First-principles data

At the WC level, monoclinic Mg2O4Pb in C2/m shows a calculated band gap Eg of 1.33 eV.
According to r2SCAN, rhombohedral F6ITl in R-3m has an orientationally averaged effective hole mass (harmonic average) of 4.046 m0 and an optical transition energy (median) of 8.256 eV.
At the r2SCAN level, monoclinic CoGe2Ti2 in C2/m (external pressure of 15 GPa) shows a mean atomic volume of 13.6 Å^3/atom.
At the r2SCAN level, rhombohedral AgCo in R-3m shows a total magnetic moment per atom of 0.94 Bohr magnetons per atom.
At the AM05 level, monoclinic Mn6Mo2Si3W in C2/m shows a density of states N(E) averaged over approximately EF ± 0.4 eV of 0.592 states/eV per atom.
At the mBEEF level, cubic CaGa4La in F-43m shows a density of states N(E) averaged over approximately EF ± 0.2 eV of 0.534 states/eV per atom.
At the LDA level, tetragonal Cd3S3SeSn in P4/mmm shows a density of states N(E) averaged over approximately EF ± 0.2 eV of 0.164 states/eV per atom.
At the GW (G0W0 from PBE) level, 1T-Se2Sn shows a calculated band gap Eg of 1.20 eV. When Se2Sn (P-3m1) is measured, the band gap is 1.02 eV.
According to PET-OMat-S+D3(BJ) (machine-learned potential), Na2LiCu3C6 in R32 has a lowest zone-center optical phonon frequency (negative if imaginary) of 54.43 cm⁻¹.
According to r2SCAN, PbTe3 in P4/nmm has a density of states N(E) averaged over approximately EF ± 0.2 eV of 0.472 states/eV per atom.
According to vdW-DF-C09, orthorhombic HgPb2S3 in Immm has a ΔEf of -0.58 eV per atom.
At the rev-vdW-DF2 level, rhombohedral Co7Pt2Y3 in R-3m shows a density of states N(E) averaged over approximately EF ± 0.4 eV of 1.254 states/eV per atom, an electron spin polarization in an energy window around EF of -50.08 % and a maximum site-projected spin moment of 1.228 μ_B.
At the HSE06 level, MgCoGa in P4/nmm shows a density of states N(E) averaged over approximately EF ± 0.2 eV of 0.195 states/eV per atom, a Hill shear modulus of 36.05 GPa, a Hill-averaged Young's modulus of 93.58 GPa, a C11 of 187.8 GPa, a C12 of 22.32 GPa and a C13 of 40.76 GPa.
According to rev-vdW-DF2, Ge2Bi2S5 in P-3m1 (+2.4% biaxial strain in the (0001) plane) has a calculated direct band gap of 0.507 eV.
At the PBEsol level, tetragonal Ce2NNiZn in P4/mmm shows a mean atomic volume of 17.7 Å^3/atom.
At the HSE06 level, rock salt CdSe (uniaxial [001] strain of +1.5%) (remark: doubtful) shows a calculated direct band gap of 1.681 eV. Experiment gives unstrained CdSe (hexagonal, P63mc) a band gap of 1.74 eV.
According to PBEsol+DMFT, monoclinic C3Hf2Ru2 in C2/m has a largest long-lived d-shell local moment in the paramagnetic state of 0.098 μ_B, a largest unscreened (instantaneous) d-shell local moment of 1.552 μ_B and a m*/m_band of 1.087.
According to r2SCAN+D3(BJ), monoclinic Cl4Ge2H2 in P21/c (remark: doubtful) has a me* of 2.15 m0.
At the r2SCAN-L level, cubic KO3Ta (ε_biax = -1% in the (110) plane) shows a mean atomic volume of 12.7 Å^3/atom. As measured, unstrained KO3Ta (Pm-3m) has a volume of 12.69 Å³/atom (298 K, diffraction).
According to AM05, epsilon-Fe2N-type CW2 has a mean atomic volume of 12.3 Å^3/atom.
At the PET-OMat-S (machine-learned potential) level, PrAgAl3 in I4mm shows a ΔEf of -0.43 eV per atom.
At the HSE06 level, monoclinic NbS5W in P21/m shows a calculated band gap Eg of 0.00 eV.
At the r2SCAN+rVV10 level, rhombohedral ordered Sn0.8Si0.2C in R3m (same cell size and shape as Ge4SiC5) shows a density of states N(E) averaged over approximately EF ± 0.2 eV of 0.232 states/eV per atom.
At the PBEsol level, rhombohedral NaNiO2 shows a total magnetic moment per atom of 0.25 Bohr magnetons per atom.
According to SevenNet-l3i5 (machine-learned potential), perovskite-type CMn4 has a mean atomic volume of 10.7 Å^3/atom.
At the r2SCAN level, tetragonal AlFeGa in I4mm (remark: doubtful: the gap is so narrow that the bands may be inverted) shows an orientationally averaged effective hole mass (harmonic average) of 0.234 m0.
According to GAM, rhombohedral F6InSb in R-3 (remark: doubtful: it relaxed to a cell whose proportions differ from the given one's by over 8%) has a ΔEf of -2.54 eV per atom.
According to PBEsol, tetragonal NNiScSe in P4/mmm has a calculated band gap Eg of 0.00 eV.
At the r2SCAN level, hexagonal F6Mg2Sn in P-62m shows a mean atomic volume of 13.5 Å^3/atom.
According to BEEF-vdW, orthorhombic AuC2V5 in Immm has a density of states N(E) averaged over approximately EF ± 0.2 eV of 0.726 states/eV per atom.
According to PBEsol, Ba3Fe3Si2TaO14 in P321 (spins parallel) has a mean atomic volume of 14.3 Å^3/atom.
According to HSEsol, Ir3CuAl4 in I4/mmm (I4/mmm order with 50% unlike pairs) has a density of states N(E) averaged over approximately EF ± 0.4 eV of 0.198 states/eV per atom.